Experiment gives CsCdCl3 (Pm-3m) a = 5.2 Å (diffraction). Experiment gives CsCdCl3 (P63/mmc) a density of 3.96 g/cm³ (single crystal, measured density). cubic CsCdCl3 was studied in PBE, where its a-axis lattice constant equals 5.327 angstrom, its theoretical density equals 3.864 g/cm3, its average distance from each atom to its closest neighbor equals 2.884 angstrom and its Cd–neighbour distance averaged over the 6 closest atoms equals 2.663 angstrom.
TiWAl6 [C2/m, monoclinic] was studied in PBE, where its a-axis lattice constant equals 9.277 angstrom, its cell parameter along the b axis equals 3.801 angstrom, its lattice parameter c equals 7.673 angstrom, its theoretical density equals 5.299 g/cm3, its average distance from each atom to its closest neighbor equals 2.697 angstrom and its interaxial angle β in the conventional cell equals 114.3 °.